Calculated properties

Within r2SCAN meta-GGA, the point defect Cd_Al× in ZnCdAl₄O₈ in No. 216 (28-atom cell, from the pure elements) (remark: doubtful: it includes the strain energy of another functional's geometry) is found to have an E_f of 7.67 eV.
The point defect V_Ta× in tantalum digermanide in No. 153 (27-atom cell, Ta-rich) was studied in DFT (PBEsol), where its E_f equals 2.36 eV.
Within PET-OMAD-S (machine-learned potential), ScTaGe4 in F222 is found to have a formation energy per atom of -0.41 eV per atom.
Within DFT-LDA, lithium bismuthate(11-20) surface in No. 167 (8.2 Å film) is found to have an EA of 7.37 eV.
Within DFT (PBE), the point defect V_O× in a sheet of hafnium oxide (36-atom cell) (remark: doubtful) is found to have an EA of 3.39 eV.
A 2D slab of CdI2-type platinum diselenide (1 layer) was studied in PBE+D3(BJ), where its cleaving energy equals 0.66 J/m^2.
Within HSE06@PBE, a 2D slab of CdI2-type hafnium disulfide (3 layers) is found to have a theoretical lowest direct bandgap of 2.942 eV.
Sn₂CGe in No. 156 was studied in DFT (PBE), where its formation energy per atom equals 0.66 eV per atom.
Within HSE06@PBE, a sheet of SnPtS4 in P2/m (3 layers) is found to have a theoretical lowest direct bandgap of 2.109 eV.
A 2D slab of In₄Te₂SeS in No. 6 (2 layers) was studied in PBE+D3(BJ), where its avg. NN distance rNN equals 2.669 Å, its vertical distance between the top and bottom atoms equals 14.45 Å and its average interlayer spacing equals 8.618 Å.
Within DFT (PBE), B2 AlCo in No. 221 (remark: doubtful: the cell and its end members may not have kept one structure) is found to have an enthalpy of mixing ΔH_mix with respect to pure Fm-3m aluminum and Fm-3m cobalt of -593.3 meV per atom.
Within DFT (PBEsol), CsInTe₃(0 1 0) surface in No. 14 (6.6 Å film) is found to have an avg. NN distance rNN of 2.975 Å and a slab thickness between the outermost nuclei of 5.255 Å.
A 2D slab of W₂Se₃S was studied in r2SCAN meta-GGA (remark: doubtful), where its EA equals 3.42 eV.
A 2D slab of cadmium chloride in No. 166 (2 layers) was studied in DFT-LDA (remark: doubtful), where its direction-averaged hole mass mh (harmonic mean) equals 1.047 m_e.
Within DFT-LDA, Ga substituting for Si in willemite-II Si3N4 in I-43d (1 in 12) (remark: doubtful) is found to have a total spin magnetic moment of the cell of 1 μB.
Within PBE+D3(BJ), TaNbW₂S₈ in No. 1 is found to have a formation energy referenced to the Cm phases of TaWS₄ and NbWS₄ of -0.233 meV per atom.
In experiments on Zn (P63/mmc), the volume is 15.21 Å³/atom (diffraction). hexagonal close-packed zinc was studied in DFT (PBEsol) (remark: doubtful: the pseudopotential, basis or grid may have caused an error), where its volume equals 13.3 A^3/atom.
Within HSE06@PBE, the point defect P_Se (site 1 of 2) in Ge₂SSe₃ in No. 5 (under +2% of biaxial strain in the (100) plane ({001} on the underlying tetragonal axes), 1 in 18) is found to have a theoretical E_gap (HOMO-LUMO) of 1.446 eV, a total spin magnetic moment of the cell of 1 μB and a max. atomic spin moment ms of 0.283 μB.
The (010) surface of FeAs2 in Pnnm (8.8 Å film) was studied in PET-OMat-S+D3(BJ) (machine-learned potential), where its surface energy equals 1.74 J/m^2.
A sheet of Ti2SeS3 was studied in r2SCAN meta-GGA, where its IP equals 6.63 eV.
In the lab, undoped SiC (15R, R3m) shows a band gap of 3.0 eV (indirect). The point defect B_C (site 2 of 5) in 15R-silicon carbide (1 in 20) was studied in PBE+D4, where its theoretical maximum bandgap in the neighbourhood of the Fermi energy equals 1.291 eV and its theoretical E_gap (HOMO-LUMO) equals 0.000 eV.
Within HSE06 hybrid DFT, Mg₄SSe₃ in No. 160 is found to have a theoretical band gap of 3.81 eV.
Within DFT (PBEsol), the point defect La_Zr (site 2 of 2) in HfZr₃O₈ in No. 38 (1 in 6) is found to have a total spin magnetic moment of the cell of 0.970 μB and a max. atomic spin moment ms of 0.100 μB.
Within DFT (PBE), alpha′-Ag₃In(1 1 1) surface (9.6 Å film) (remark: doubtful: it includes the strain energy of another functional's geometry) is found to have a surface energy of 0.53 J/m^2.